{"formula": "TaCoSe₅", "sg": "Cmcm", "case": "in the unit cell of TaCoTe₅", "xc": "LDA", "magnetic moment [μB per atom]": 0.20}
{"formula": "Fe₅Co₆Ga", "sg": "Cmmm", "case": "sheared by +1.5% between the [001] and [010] axes", "xc": "PBEsol", "magnetic moment [μB per atom]": 1.93}
{"formula": "BaMn2Ge2", "sg": "I4/mmm", "case": "+1% biaxial strain in the (001) plane", "xc": "PBEsol", "magnetic moment [μB per atom]": 0.85}
{"formula": "ZrFe₂Sb", "sg": "P6₃/mmc", "xc": "HSE12", "remark": "not the ground state", "magnetic moment [μB per atom]": 1.18}
{"formula": "Mn₆C₂O", "sg": "P4₂/mnm", "xc": "r2SCAN+rVV10", "magnetic moment [μB per atom]": 1.97}
{"formula": "TiMnO4", "sg": "P21/c", "case": "-2% biaxial strain in the (001) plane", "xc": "PBEsol", "magnetic moment [μB per atom]": 0.00}
{"formula": "Sr₂IrInO₆", "sg": "C2/m", "case": "(001) biaxial strain, ε∥ = +1.5%, ε⊥ = 0", "xc": "r2SCAN", "magnetic moment [μB per atom]": 0.20}
{"formula": "NaCrS₂ (sodium chromium disulfide)", "sg": "P-3m1", "case": "in the unit cell of NaCrSe₂", "xc": "MGGAC", "magnetic moment [μB per atom]": 0.75}
{"formula": "Co₂Sn", "sg": "P6₃/mmc", "case": "in the unit cell of Co₂Ge", "xc": "LAK", "magnetic moment [μB per atom]": 0.57, "expt.": "unstrained Co2Sn (P63/mmc): saturation moment per atom 0.2667 μB (polycrystal, 10 K, magnetometry)"}
{"formula": "Cs₂RhCl₂Br₄", "sg": "I4/mmm", "xc": "PBEsol", "magnetic moment [μB per atom]": 0.10}
{"formula": "Ti₂NbVO₈", "sg": "P2/m", "case": "(001) biaxial strain, ε∥ = +1.5%, ε⊥ = 0", "xc": "PBEsol", "magnetic moment [μB per atom]": 0.17}
{"formula": "Fe₃Pt₂Pd", "sg": "Imma", "case": "AFM stacking of FM (110) layers", "xc": "r2SCAN", "magnetic moment [μB per atom]": 0.00}